Simulation summary

Within PBE+D3(BJ), zinc-blende ZnS (remark: without LO-TO splitting) is found to have a highest optical phonon frequency at Γ of 277 1/cm. In the lab, it shows a highest zone-centre phonon of 277 cm⁻¹ (Raman scattering at room temperature).

Within PBEsol, InAlP$_{2}$ (space group P3m1, trigonal) is found to have a volume per atom of 23 Å³/atom.

Within PET-OMat-S (machine-learned potential), Co$_{4}$InBi (space group P-6m2, hexagonal) (at 12 GPa) is found to have a volume per atom of 14 Å³/atom.

Within PBE+D3, wurtzite InN (space group P63mc) (remark: doubtful: it includes the strain energy of another functional's geometry) is found to have a ΔH$_{f}$ of 0.0 eV/atom. In the lab, InN (P63mc) shows a formation enthalpy of -0.104 eV/atom (298 K).

InAlN$_{2}$ (space group Cm, monoclinic) was studied in PET-OMAD-S (machine-learned potential), where its bulk modulus equals 160 GPa.

Within SCAN, simple cubic Bi (space group Pm-3m, cubic) is found to have a density of states within about 0.2 eV of the Fermi energy of 0.524 states/eV per atom and a mean carrier speed at the Fermi energy of 17.70 10⁵ m/s.

Within PET-OMAD-S (machine-learned potential), Li13Sn5 (space group P-3m1) (+0.8% uniaxial strain along [1-100]) is found to have a volume per atom of 18 Å³/atom. In the lab, unstrained Li13Sn5 (P-3m1) shows a volume of 18.20 Å³/atom (diffraction).

Within SevenNet-l3i5 (machine-learned potential), PbSi$_{3}$C$_{3}$Sn (space group P3m1, trigonal) (remark: doubtful: it relaxed to a cell whose proportions differ from the given one's by over 8%) is found to have a C$_{44}$ of 23.00 GPa.

Within PBE, LiInO2 (space group R-3m) is found to have a volume per atom of 11 Å³/atom.

Within SevenNet-0 (machine-learned potential), HfZr$_{2}$N$_{3}$ (space group I4/mmm, tetragonal) (+0.8% uniaxial strain along [001]) is found to have a volume per atom of 12 Å³/atom.

Within PBE, orthorhombic BaTiO$_{3}$ (+1.5% biaxial strain in the (001) plane, other dimensions held) is found to have a mean NN distance of 2.071 Å, a smallest first-neighbour distance of oxygen of 1.843 Å and a d$_{max}$ from O to its first coordination shell of 2.036 Å.

PbPtF6 (space group R-3m) was studied in GW (G0W0 from PBE), where its computed E$_{g}$^dir equals 4.819 eV.

Within GW (G0W0 from PBEsol), Si2N2O (space group Cmc21) (-2.4% biaxial strain in the (001) plane) is found to have a computed energy band gap of 7.5 eV.

Ga$_{2}$SeS (space group P-6m2, hexagonal) (-2.4% biaxial strain in the (0001) plane) was studied in rev-vdW-DF2, where its hole effective mass (harmonic mean over directions) equals 0.353 m₀, its strain energy equals 11.12 meV per atom and its average in-plane stress (σ$_{xx}$ + σ$_{yy}$)/2 (tensile > 0) equals -3.175 GPa.

Sc2AlP3 (space group P-6m2) was studied in r2SCAN, where its ΔH$_{f}$ equals -1.1 eV/atom.

Within PBE, Sn$_{5}$SiGe$_{6}$ (space group P31m, trigonal) (-1% biaxial strain in the (0001) plane) is found to have a volume per atom of 28 Å³/atom.